Measurements on PdFe (P4/mmm) find an ordered moment of 3.01 μB (for Fe, extrapolated from room temperature to 0 K, by neutron diffraction). When L10 PdFe (AFM stacking of FM (001) layers) is calculated with DFT-PBE, the density of states within about 0.4 eV of the Fermi level is 1.002 states/eV per atom and the largest spin moment on one atom is 2.862 μB.

We ran rSCAN on In2Fe (No. 69) and found that its density of states within about 0.4 eV of the Fermi level is 0.495 states/eV per atom and its largest spin moment on one atom is 2.624 μB.

When lautite (CuAsS) (under biaxial strain of -1% in the (010) plane) is calculated with DFT (LDA), the density of states within about 0.4 eV of the Fermi level is 0.117 states/eV per atom, the energy relative to the unstrained cell is 1.880 meV/atom and the mean in-plane stress, positive in tension is -1.411 GPa.

When In4Ag6AuCu (No. 8) is calculated with DFT (r2SCAN), the density of states within about 0.4 eV of the Fermi level is 0.277 states/eV per atom.

When CrZr10Sb5 (No. 97) (ε = +2% along [110], all other strain components zero) is calculated with DFT-PBEsol, the density of states within about 0.4 eV of the Fermi level is 0.852 states/eV per atom, the energy relative to the unstrained cell is 5.917 meV/atom and the uniaxial stress, positive in tension is 4.476 GPa.

When ordered Si3.5Ge0.5C3 (No. 160) (at 8 gigapascals) is calculated with GFN1-xTB (tight binding) (remark: doubtful: the k-mesh, or the interpolation on it, may be too coarse), the density of states within about 0.4 eV of the Fermi level is 0.063 states/eV per atom.

We ran revPBE on ordered W0.5Mo0.5N (No. 12) (+1% uniaxial deformation along [010]) (remark: doubtful: the average over energy may be far from the value at the Fermi level itself, and can even change the other way) and found that its density of states within about 0.4 eV of the Fermi level is 0.461 states/eV per atom.

We ran AM05 on WTaZrC3 (No. 164) and found that its density of states within about 0.4 eV of the Fermi level is 0.325 states/eV per atom.

We ran PBE+D3(BJ) on Li2CuS2 (I-4) (remark: doubtful) and found that its density of states within about 0.4 eV of the Fermi level is 0.591 states/eV per atom.

We ran DFT-PBEsol on Ti2TaNi2Al11 (P4mm) and found that its density of states within about 0.4 eV of the Fermi level is 0.403 states/eV per atom.

We ran DFT (r2SCAN) on Ni3CoSi8 (No. 47) (under biaxial strain of +0.75% in the (001) plane) and found that its density of states within about 0.4 eV of the Fermi level is 0.165 states/eV per atom, its energy relative to the unstrained cell is 1.468 meV/atom and its mean in-plane stress, positive in tension is 2.570 GPa.

When TiZr2Hf3N6 (No. 12) is calculated with DFT-PBEsol, the density of states within about 0.4 eV of the Fermi level is 0.336 states/eV per atom.

When Ni3Rh4Fe7 (No. 6) (same cell size and shape as Fe7Co4Ni3) is calculated with RPBE, the density of states within about 0.4 eV of the Fermi level is 1.110 states/eV per atom, the spin polarisation near the Fermi level is 11.38 % and the largest spin moment on one atom is 2.347 μB.

When VZrNbN3 (No. 42) is calculated with DFT (r2SCAN), the density of states within about 0.4 eV of the Fermi level is 0.299 states/eV per atom and the largest spin moment on one atom is 1.512 μB.

When WReS4 (P-3m1) is calculated with DFT (r2SCAN) (remark: doubtful), the density of states within about 0.4 eV of the Fermi level is 0.429 states/eV per atom.

We ran WC on Hf2NbTi3C6 (C2/m) and found that its density of states within about 0.4 eV of the Fermi level is 0.215 states/eV per atom.

When selenospinel Rh2CuSe4 (at 5 gigapascals) is calculated with DFT-PBEsol, the density of states within about 0.4 eV of the Fermi level is 0.421 states/eV per atom.

When TaHfN2 (No. 38) (ε = +3% along [001], all other strain components zero) is calculated with DFT (r2SCAN), the density of states within about 0.4 eV of the Fermi level is 0.308 states/eV per atom, the energy relative to the unstrained cell is 17.14 meV/atom and the uniaxial stress, positive in tension is 16.08 GPa.

When a freestanding sheet of AgF2 is calculated with rSCAN, the density of states within about 0.4 eV of the Fermi level is 0.636 states/eV per atom.

We ran WC on CuAl5 (P-3m1) and found that its density of states within about 0.4 eV of the Fermi level is 0.365 states/eV per atom.

When TaAlLiP3 (No. 40) is calculated with DFT-PBE (remark: doubtful: the average over energy may be far from the value at the Fermi level itself, and can even change the other way), the density of states within about 0.4 eV of the Fermi level is 0.288 states/eV per atom.

We ran PBE+D3(BJ) on Mo2WNbS8 (No. 8) (at 3 gigapascals) (remark: doubtful) and found that its density of states within about 0.4 eV of the Fermi level is 0.238 states/eV per atom.

When CuCdSSe (No. 160) (same cell size and shape as CdMnSSe) is calculated with DFT-PBEsol, the density of states within about 0.4 eV of the Fermi level is 0.590 states/eV per atom.

When Mn2FeNi9 (Cmmm) (+2% biaxial strain in the (001) plane) is calculated with DFT-PBEsol, the density of states within about 0.4 eV of the Fermi level is 0.871 states/eV per atom, the spin polarisation near the Fermi level is -13.73 %, the largest spin moment on one atom is 3.141 μB, the energy relative to the unstrained cell is 6.063 meV/atom and the mean in-plane stress, positive in tension is 4.723 GPa.